| Crystal | Space group | Theory | Volume [Å³/atom] | lab value |
|---|---|---|---|---|
| D03 AlCu3 | - | LDA | 11.7 | - |
| Ba3O5Si | P-43m | MACE-MPA-0+D3(BJ) (machine-learned potential) | 18.7 | Ba3O5Si (I4/mcm): volume 16.62 Å³/atom (diffraction) |